Computed values

Calculations on BaSr3SiGe3 (space group Pmm2) with HSE06 yield an electronic density of states near the Fermi level (within about 0.2 eV) of 0.245 states/eV per atom.

Calculations on Sr2AuP (space group R3m) with PBEsol yield a vt (polycrystal) of 1.752 km/s and a Debye temperature from elastic constants of 186.1 K.

Calculations on RbK3N4F2 (space group Cm) with r²SCAN yield a formation enthalpy of -1.2 eV/atom.

Calculations on La3Y3Li3Mg2Al (space group Imm2) with MACE-MPA-0 (machine-learned potential) yield a lowest zone-center optical phonon frequency (negative if imaginary) of 52.51 cm-1.

With SCAN, we obtain for W2Ag (space group Fmmm) an electronic density of states near the Fermi level (within about 0.2 eV) of 0.664 states/eV per atom and a mean Fermi velocity ⟨vF⟩ of 5.396 10⁵ m/s.

Calculations on L12 Mn3Ge (space group Pm-3m) (+2% biaxial strain in the (001) plane) with optB86b-vdW yield a V/N of 12 Å³ per atom.

Calculations on K2Li2SeTe (space group P4mm) (+2.4% uniaxial strain along [110]) with r2SCAN+D3(BJ) yield a lowest zone-center optical phonon frequency (negative if imaginary) of 80.87 cm-1, an average ε∞ of 3.942 and a long-wavelength index of refraction (isotropic average) of 1.985.

With PET-OMat-S+D3(BJ) (machine-learned potential), we obtain for SnGe7As8Se8 (space group P2) a V/N of 26 Å³ per atom.

Calculations on MgCoGe (space group P4/nmm) ((001) biaxial strain, ε = +1.5%) with PET-OMAD-S (machine-learned potential) yield a strain-induced change in total energy of 3.847 meV per atom and an average in-plane stress (tensile positive) of 2.729 GPa.

Calculations on CaInGe (space group P3m1) (at the lattice parameters of BaInGe) with PBEsol yield a basal-plane ρλ of 24.67 10⁻¹⁶ Ω m² and a (ρλ)_c of 16.83 10⁻¹⁶ Ω m².

Calculations on MgMn4Sn (space group F-43m) with HSE06 yield a V/N of 13 Å³ per atom.

With PBEsol, we obtain for La2ScSn2 (space group Immm) a formation enthalpy of -0.7 eV/atom.

With PBEsol, we obtain for MgIn3 (space group Pm-3m) a resistivity ρ at 300 K of 8 μΩ-cm.

Calculations on AlIn3NP3 (space group Cm) (under +3.6% shear between [100] and [010]) with r²SCAN (remark: doubtful: the gap is so narrow that the bands may be crossed or inverted) yield a theoretical min. direct gap of 0.097 eV.

Calculations on BaAg2Ga (space group R-3m) with HSE06 yield a theoretical electronic band gap of 0.0 eV.

Calculations on Al5PSb4 (space group R3m) (pressurized to 4.5 GPa) with PBEsol yield a theoretical electronic band gap of 0.3 eV.

Calculations on CuAsS (space group Pmn21) (on the lattice of NiAsS) with PBEsol yield an electronic density of states near the Fermi level (within about 0.2 eV) of 0.372 states/eV per atom, a direction-averaged ωp of 4.113 eV and a direction-averaged resistivity scaling figure of merit (ρ0λ) of 16.33 10⁻¹⁶ Ω m².

Calculations on GeSi9 (space group Imm2) with PET-OMAD-S (machine-learned potential) yield a formation enthalpy of 0.0 eV/atom.

With r2SCAN0, we obtain for LaGaF6 (space group R-3) (on the lattice of LaRhF6) a theoretical electronic band gap of 10.2 eV.

Calculations on Rb2AuCuTe2 (space group P-6m2) with vdW-DF (remark: doubtful: it includes the strain energy of another functional's geometry) yield a formation enthalpy of -0.7 eV/atom.

Calculations on CaZnOS (space group P3m1) with AFQMC yield a cohesive energy Ec of 4.338 eV/atom.

With PBEsol, we obtain for Sr4ZnCdBi4 (space group Cm) (+3.6% biaxial strain in the (001) plane) (remark: without LO-TO splitting) a highest-frequency Γ mode without LO–TO splitting of 154 cm-1.

With PBEsol0, we obtain for monoclinic ZrO2 (space group P2_1/c) (-3.6% axial strain in the [010] direction) a theoretical electronic band gap of 6.2 eV. In the lab, unstrained ZrO2 (P21/c) shows a band gap of 5.5 eV.

With GW (G₀W₀@HSE06), we obtain for K2AlInO4 (space group P2/m) a theoretical electronic band gap of 5.3 eV.